Simulation summary

With RPBE, we obtain for zirconium mononitride in P6_3/mmc, no. 194 an atomic volume of 12.2 Å³/atom. In the lab, ZrN (Fm-3m) shows a volume of 11.99 Å³/atom (diffraction). Calculations on a two-dimensional structure of SnNbSe4 (in the unit cell of NbSnS4) with DFT-PBE yield a density of states N(E) averaged over approximately EF ± 0.2 eV of 0.430 states/eV per atom. With DFT-PBEsol, we obtain for GaIn2Sb3 in Imm2, no. 44 (uniaxial [100] strain of +3.6%, laterally clamped) (remark: without LO-TO splitting) an ω_max(Γ) of 197 cm-1. Calculations on AlGa4InN6 in Cm, no. 8 (biaxially strained by -2% in the (010) plane) with DFT-PBEsol yield an atomic volume of 11.5 Å³/atom. Calculations on Nb2FeLiO6 in Pmm2, no. 25 (under 8 GPa pressure) with hybrid DFT (HSE06) yield a largest local magnetic moment (spin contribution) of 3.519 μ_B. With PET-MAD-S 1.6 (machine-learned potential), we obtain for Zr4Hf3N7 in C2/m a ΔHf of -1.96 eV/atom. Calculations on Cu2NbTi in Pmm2, no. 25 with DFT (LDA) (remark: doubtful: it includes the strain energy of another functional's geometry) yield a ΔHf of 0.17 eV/atom. With DFT-PBEsol, we obtain for niobium gallium carbide MAX phase in P6_3/mmc, no. 194 a density of states N(E) averaged over approximately EF ± 0.2 eV of 0.424 states/eV per atom, a modulus of rigidity (Hill average) of 117.5 GPa, a VRH Young's modulus of 293.1 GPa, a c11 of 336.5 GPa, a c12 of 98.35 GPa and a c13 of 143.8 GPa. With SevenNet-0 (machine-learned potential), we obtain for VHf2TaO8 in Cmm2 an atomic volume of 12.2 Å³/atom. Calculations on ordered MgS0.75Te0.25 in Pm, no. 6 (uniaxial [010] strain of +2.25%, laterally clamped) with DFT-PBEsol yield an electron effective mass m* of 0.23 m_0. Calculations on SnZr3O8 in C2/m, no. 12 with DFT (r2SCAN) yield a ⟨d⟩ from the Zr site to its 6 NNs of 2.106 Å. Calculations on CdLaLiSb2 in Pmmm, no. 47 with DFT-PBEsol (remark: without LO-TO splitting) yield an ω_max(Γ) of 355 cm-1. With hybrid DFT (HSE06), we obtain for a sheet of BiIn3Se2Te4 (remark: doubtful) a conduction band minimum below the vacuum level of 4.70 eV. With PET-OMat-S (machine-learned potential), we obtain for ordered Ta2In0.5Al0.5C in P-6m2, no. 187 an atomic volume of 15.2 Å³/atom. Calculations on InNi2Nb in P4/mmm, no. 123 with DFT-PBE yield an atomic volume of 15.5 Å³/atom. With r2SCAN+rVV10, we obtain for WMo3Te8 in Pmm2 an atomic volume of 25.8 Å³/atom. With DFT-PBEsol, we obtain for ordered Sn0.2Si0.8C in P3m1, no. 156 (+1.5% biaxial strain in (0001), no Poisson relaxation) an elastic strain energy of 7.891 meV per atom and an average in-plane stress (σxx + σyy)/2 (tensile > 0) of 7.275 GPa. Calculations on B2NP in Cm, no. 8 (+1.5% biaxial strain in (001), no Poisson relaxation) with HSE06@PBE yield a theoretical band gap Eg of 1.87 eV. With rigid-ion Morse (force field), we obtain for ordered Sr0.5Ca0.5TiO3 in I-42m, no. 121 (biaxially strained by -4.5% in the (001) plane) an elastic strain energy of 42.22 meV per atom and an average in-plane stress (σxx + σyy)/2 (tensile > 0) of -13.68 GPa. With HSE06@PBE, we obtain for MgSbF5 in P2_1/c, no. 14 (biaxially strained by +1.6% in the (010) plane) a theoretical minimum direct band gap of 5.644 eV. With DFT (LDA), we obtain for MoNaS3 in Pm-3m, no. 221 (under 3 GPa pressure) an atomic volume of 19.7 Å³/atom. With HSE06@PBE, we obtain for ordered Sn0.5Si0.5O2 in Cmmm, no. 65 (+1% biaxial strain in (010), no Poisson relaxation) a theoretical band gap Eg of 3.74 eV. With DFT-PBEsol, we obtain for W3MoS4Se4 in P3m1 (-1% biaxial strain in the (0001) plane) a harmonic mean of the directional hole effective masses of 0.818 m_0. With PET-OMat-S+D3(BJ) (machine-learned potential), we obtain for ordered GaTe0.125Se0.875 in P3m1, no. 156 (uniaxial strain ε = +1% along [11-20]) an elastic strain energy of 0.580 meV per atom and a longitudinal stress in uniaxial tension (+) or compression (−) of 0.755 GPa.